{"compound": "CaInAlSe4", "space_group": "I-4", "system": "+1% biaxial strain in the (100) plane", "method": "B3PW91", "calculated band gap [eV]": 3.6}
{"compound": "PdNi3Au3In3", "space_group": "P3m1", "method": "WC", "remark": "doubtful: it includes the strain energy of another functional's geometry", "E_form [eV atom⁻¹]": -0.1}
{"compound": "L10 NiMn", "method": "LDA", "net magnetic moment μ [μB/atom]": 0.0}
{"compound": "tetragonal MoCoCaSrO₆", "space_group": "#82", "method": "r2SCAN", "net magnetic moment μ [μB/atom]": 0.3}
{"compound": "monoclinic TaZn₂N₃", "space_group": "#12", "method": "r2SCAN", "E_form [eV atom⁻¹]": -0.5}
{"compound": "tetragonal SnSr₂O₄", "space_group": "#138", "system": "+1% uniaxial strain along [001], other dimensions held", "experimental value": "unstrained SnSr2O4 (Cmce): optical gap = 4.6 eV (roughly, at an unstated temperature, by optical absorption)", "method": "HSE06", "calculated E_g^dir [eV]": 4.511, "median optical excitation energy [eV]": 10.81, "strain energy per atom [meV per atom]": 0.856, "uniaxial stress (tension positive) [GPa]": 2.107}
{"compound": "triclinic C₆H₅BrN₂", "space_group": "#2", "method": "r2SCAN+D3(BJ)", "remark": "doubtful", "average electron effective mass [m0]": 7.30}
{"compound": "hexagonal Sn₂InFe₃", "space_group": "#191", "system": "at 12 GPa", "method": "PBEsol", "mean atomic volume [Å3/atom]": 16}
{"compound": "FeS", "space_group": "P-6m2", "system": "at 6 GPa", "experimental value": "FeS (NiAs type, P63/mmc) at ambient pressure: magnetic anisotropy constant = 0.01 MJ/m³; FeS (hexagonal) at ambient pressure: ordered moment = 4 μB (for Fe, neutron diffraction)", "method": "LDA", "remark": "not the ground state", "D(E) averaged from about 0.2 eV below to about 0.2 eV above E_F [states/eV per atom]": 1.104, "mean carrier speed at the Fermi energy [10⁵ m/s]": 2.254, "spin polarization ratio near the Fermi energy [%]": -43.39, "largest local magnetic moment (spin contribution) [μ_B]": 1.531, "magnetocrystalline anisotropy K per atom (K > 0 for an easy axis) [meV per atom]": 0.394, "MAE per unit volume (positive for easy-axis anisotropy) [MJ/m³]": 5.410}
{"compound": "tetragonal LiAu₈", "space_group": "#139", "method": "r2SCAN+rVV10", "D(E) averaged from about 0.2 eV below to about 0.2 eV above E_F [states/eV per atom]": 0.267}
{"compound": "orthorhombic Ni₃Pt₅", "space_group": "#65", "system": "spins ferromagnetic", "method": "MS-B86bl", "net magnetic moment μ [μB/atom]": 0.5}
{"compound": "rhombohedral PbSnAu₆Rb₂", "space_group": "#160", "method": "HSE06", "remark": "doubtful: it includes the strain energy of another functional's geometry", "E_form [eV atom⁻¹]": -0.2}
{"compound": "rhombohedral BiFeO3", "space_group": "R3c", "system": "-1% biaxial strain in the (11-20) plane", "method": "HSE06", "remark": "doubtful", "harmonic mean of the directional hole effective masses [m0]": 1.720}
{"compound": "In7Sn5", "space_group": "Pmm2", "method": "HSE06", "remark": "doubtful: it includes the strain energy of another functional's geometry", "E_form [eV atom⁻¹]": 0.1}
{"compound": "trigonal Mg₆SeS₂Te₃", "space_group": "#157", "system": "+1% biaxial strain in the (0001) plane, other dimensions held", "method": "PBEsol", "strain energy per atom [meV per atom]": 1.658, "mean in-plane normal stress in the tension-positive convention [GPa]": 0.948}
{"compound": "monoclinic Zr₂NbTe₃SSe₂", "space_group": "#8", "method": "optB88-vdW", "E_form [eV atom⁻¹]": -1.1}
{"compound": "tetragonal Fe₂B", "space_group": "#140", "system": "at 3 GPa", "method": "PBEsol+DMFT", "maximum long-time d-shell magnetic moment in the paramagnetic phase [μ_B]": 0.836, "maximum instantaneous local moment of a d shell [μ_B]": 1.917, "mass enhancement factor": 2.083}
{"compound": "NiVO4", "space_group": "Imma", "system": "-2.4% biaxial strain in the (001) plane", "method": "HSE06", "calculated band gap [eV]": 1.9}
{"compound": "tetragonal Cu₂ScLuO₂Se₂", "space_group": "#99", "system": "at 20 GPa", "method": "HSE06", "mean atomic volume [Å3/atom]": 13}
{"compound": "PbCdSnTe3", "space_group": "P3m1", "system": "+1.2% biaxial strain in the (0001) plane", "method": "PET-OMat-S (machine-learned potential)", "strain energy per atom [meV per atom]": 1.401, "mean in-plane normal stress in the tension-positive convention [GPa]": 0.596}
{"compound": "tetragonal Al₂MgGeN₄", "space_group": "#121", "method": "PET-MAD-S 1.6 (machine-learned potential)", "elastic stiffness coefficient c44 [GPa]": 174.6, "ν_H": 0.241, "longitudinal wave speed c_L in a polycrystal [km/s]": 9.312, "polycrystalline transverse sound velocity [km/s]": 5.442, "elastic-constant Debye temperature T_D [K]": 806.4}
{"compound": "monoclinic InScY₆N₈", "space_group": "#10", "method": "HSE06", "calculated band gap [eV]": 1.5}
{"compound": "scrutinyite (PbO₂)", "system": "-1.6% uniaxial strain along [001]", "experimental value": "unstrained PbO2 (β, P42/mnm): optical gap = 1.7 eV", "method": "HSE06", "calculated band gap [eV]": 0.3}
{"compound": "HfIrFeB2", "space_group": "I-4m2", "method": "r2SCAN+rVV10", "mean atomic volume [Å3/atom]": 11}